{"formula": "ZrRu₂N₃", "sg": "Immm, orthorhombic", "xc": "MACE-MPA-0 (machine-learned potential)", "volume per atom [Å³/atom]": 10.5}
{"formula": "LiMg", "sg": "P6̄m2, hexagonal", "case": "biaxially strained by +1.5% in the (101̄0) plane", "xc": "CHGNet 0.3.0 (machine-learned potential)", "volume per atom [Å³/atom]": 21.5}
{"formula": "B1 potassium fluoride", "xc": "PBE", "volume per atom [Å³/atom]": 19.9, "expt.": "volume = 19.11 Å³/atom (diffraction)"}
{"formula": "antiperovskite Sc3InB", "sg": "Pm-3m", "xc": "LDA", "volume per atom [Å³/atom]": 19.3, "expt.": "volume = 18.96 Å³/atom (diffraction)"}